First-principles data

Formula & Space group & System & Functional & Remark & Result & experimental value \\
\hline
In$_{2}$Al$_{3}$NP$_{4}$ & Cm & +2% biaxial strain in the (010) plane, other dimensions held & MACE-MPA-0 (machine-learned potential) & - & strain-induced change in total energy 10.38 meV/atom; mean biaxial stress (tension positive) 3.954 GPa & - \\
CuAlSi$_{2}$N$_{4}$ & I-4 & - & PBE & - & volume 10.0 A^3/atom & - \\
IrRhPt$_{6}$ & P-6m2 & - & SevenNet-0 (machine-learned potential) & - & volume 15.4 A^3/atom & - \\
Sb$_{2}$SSeI$_{2}$ & P2$_{1}$/m & - & PET-MAD-S 1.6+D3(BJ) (machine-learned potential) & without LO-TO splitting & highest-frequency Γ mode without LO–TO splitting 316 cm^-1 & - \\
RuHfSr$_{2}$O$_{6}$ & I4/m & +1% (001) biaxial strain & PBE & - & DOS within ~0.2 eV of E$_{F}$ 0.270 states/eV per atom; spin polarization near the Fermi level -97.78 %; highest spin moment of any atom 1.408 μ_B & - \\
ordered MgHf$_{0.5}$Zr$_{0.5}$O$_{3}$ & P4/mmm & - & HSE06@PBE & - & computed smallest direct gap 2.168 eV & - \\
double perovskite strontium copper tellurate & - & (001) biaxial strain, ε = +0.8% & r²SCAN & - & computed E$_{gap}$ 0.60 eV & - \\
HgCl2 & P42/nmc & - & rev-vdW-DF2 & - & volume 28.0 A^3/atom & HgCl2 (Pnma): volume = 27.37 Å³/atom (diffraction) \\
Mg5S3Se2 & R3m & - & PBEsol & - & average electron effective mass 0.23 mₑ & - \\
LiAgP$_{2}$S$_{6}$ & C2 & -1.5% biaxial strain in the (010) plane, other dimensions held & PBE & - & computed smallest direct gap 1.531 eV & - \\
NaCaAsO$_{4}$ & Pnma & +1.5% biaxial strain in the (001) plane & PBE & - & volume 15.1 A^3/atom & unstrained NaCaAsO4 (Pnma): volume = 14.32 Å³/atom (173 K, diffraction) \\
InGa$_{2}$Al$_{3}$N$_{6}$ & P3m1 & - & mBJ & - & hole effective mass (harmonic mean over directions) 0.928 mₑ & - \\